monoclinic ordered SrHf0.5Zr0.5P2 [P2/m, No. 10] / DFT (r2SCAN) / θD^el 382.1 K
cubic intermetallic ZrNiCuAl [F-43m, No. 216], -0.75% equibiaxial strain in (001) / DFT (r2SCAN) / DOS near EF (about ±0.2 eV) 0.419 states/eV per atom / average electron speed at the Fermi level 3.857 10⁵ m/s / E_strain 0.791 meV per atom / average of the two in-plane principal stresses (tension taken as positive) -1.290 GPa
TiCu2Al [Fm-3m] / hybrid DFT (HSE06) / volume per atom 14 Å³/atom; vs measured: volume = 13.66 Å³/atom (diffraction)
tetragonal Ga2At3 [I41/amd, No. 141] / PET-MAD-S 1.6 (machine-learned potential) (remark: without LO-TO splitting) / maximum zone-center phonon frequency (no LO-TO splitting) 124 1/cm
ZrGeS2Se2 [P-3m1] / TASK / electron effective mass 0.39 mₑ
tetragonal intermetallic ZrNbRe2 [P4/mmm, No. 123], +2.25% [100]/[001] shear strain / hybrid DFT (HSE06) / min. optical phonon freq. at Γ (imag. as negative) 127.7 1/cm
trigonal TaTi2C2N [P3m1, No. 156] / MACE-MPA-0 (machine-learned potential) / volume per atom 10 Å³/atom
monoclinic antimony telluride [P21/m, No. 11] / MACE-MPA-0 (machine-learned potential) / bulk modulus B 18 GPa; vs measured: Sb2Te3 (alpha, rhombohedral, R-3m): bulk modulus = 36.1 GPa (powder, equation of state from earlier experiments)
tetragonal intermetallic Hf3TaRh2 [P4/mmm, No. 123] / DFT (PBEsol) / heat of formation -0.6 eV atom⁻¹
V6B3C [Amm2], on the lattice of Mo6B3C / DFT (r2SCAN) (remark: without LO-TO splitting) / maximum zone-center phonon frequency (no LO-TO splitting) 609 1/cm
cubic intermetallic IrPt3 [Pm-3m, No. 221] / BLYP (remark: doubtful: it includes the strain energy of another functional's geometry) / heat of formation 0.1 eV atom⁻¹
CaCuIn5 [P4/mmm] / DFT (PBEsol) / bulk modulus B 53 GPa
rhombohedral LaPd2Si (lanthanum palladium silicide) [R-3m, No. 166], in the LaPd2Ga lattice / optB88-vdW / DOS near EF (about ±0.2 eV) 0.638 states/eV per atom / average electron speed at the Fermi level 4.995 10⁵ m/s
rhombohedral intermetallic TiFeCo3Au [R3m, No. 160] / DFT (r2SCAN) (remark: doubtful) / density ρ 10.26 g/cm3 / mean nearest-neighbour distance 2.514 Å / a-axis length 4.783 Å / c lattice constant 11.70 Å / average bond length from Co to its 6 closest atoms 2.391 Å / average bond length from Fe to its 6 closest atoms 2.390 Å
monoclinic ordered Ge0.25Si0.75 [P2/m, No. 10], -0.5% equibiaxial strain in (010) / HISS / volume per atom 20 Å³/atom
rhombohedral LiSbTe2 [R-3m, No. 166] / DFT (PBEsol) / bulk modulus B 35 GPa
A15 molybdenum / LDA (VWN) / theoretical bandgap 0.0 eV; vs measured: Mo (Im-3m): band gap = 0 eV (a metal, no gap)
PdCoIn2 [Fm-3m] / MACE-MPA-0 (machine-learned potential) / volume per atom 17 Å³/atom
cubic intermetallic TiIrBi [F-43m, No. 216] / hybrid DFT (HSE06) / volume per atom 20 Å³/atom
CaHfZrIr2 [I-4m2] / DFT-LDA / theoretical bandgap 0.0 eV
rhombohedral HfSiCSn [R3m, No. 160], in the GeSiCSn lattice / DFT (PBEsol) (remark: without LO-TO splitting) / maximum zone-center phonon frequency (no LO-TO splitting) 668 1/cm
triclinic WHfNbO6 (tungsten hafnium niobium oxide) [P1, No. 1], in the WHfTiO6 lattice / DFT (PBEsol) / DOS near EF (about ±0.2 eV) 0.527 states/eV per atom
trigonal Tl3ClBr2 [P-3m1, No. 164] / hybrid DFT (HSE06) / theoretical Eg (direct) 3.067 eV
tetragonal Cs2MnF5 (cesium manganese fluoride) [P4/mmm, No. 123] / DFT (PBEsol) / heat of formation -2.7 eV atom⁻¹